First-principles data

In2ZnZr [P4/mmm]; HSE06 (remark: without LO-TO splitting); highest zone-center phonon frequency 207 cm-1
BaCsCO3F [P-6m2]; vdW-DF2 (remark: without LO-TO splitting); highest zone-center phonon frequency 1298 cm-1
Nb2AlC [R-3m], +1.5% biaxial strain in the (0001) plane; PET-MAD-S 1.6 (machine-learned potential) (remark: without LO-TO splitting); highest zone-center phonon frequency 618 cm-1
Ca2OTe [I-42d]; PBEsol (remark: without LO-TO splitting); highest zone-center phonon frequency 427 cm-1
TaAgGa [P4/nmm]; PET-MAD-S 1.6 (machine-learned potential) (remark: without LO-TO splitting); highest zone-center phonon frequency 180 cm-1
L12 Cu3Fe [Pm-3m]; HSE06 (remark: not the ground state; without LO-TO splitting); highest zone-center phonon frequency 237 cm-1
AlIn2YN4 [Cmmm]; r2SCAN (remark: without LO-TO splitting); highest zone-center phonon frequency 618 cm-1
Mo2WS5Te [P3m1], +1% isotropic strain within the (0001) plane; rVV10 (remark: without LO-TO splitting); highest zone-center phonon frequency 427 cm-1
K2HOCl [P21/m]; r2SCAN+D4 (remark: without LO-TO splitting); highest zone-center phonon frequency 3772 cm-1
chalcostibite CuSbS2 [Pnma], +2.4% uniaxial strain along [100]; HSE06 (remark: without LO-TO splitting); highest zone-center phonon frequency 346 cm-1; vs measured: CuSbS2 (orthorhombic chalcostibite, Pnma): highest zone-centre phonon = 332 cm⁻¹ (film, Raman spectroscopy)
Ag8Re [I4/mmm]; PBEsol (remark: without LO-TO splitting); highest zone-center phonon frequency 166 cm-1
Al2InNAs2 [P3m1]; r2SCAN (remark: without LO-TO splitting); highest zone-center phonon frequency 694 cm-1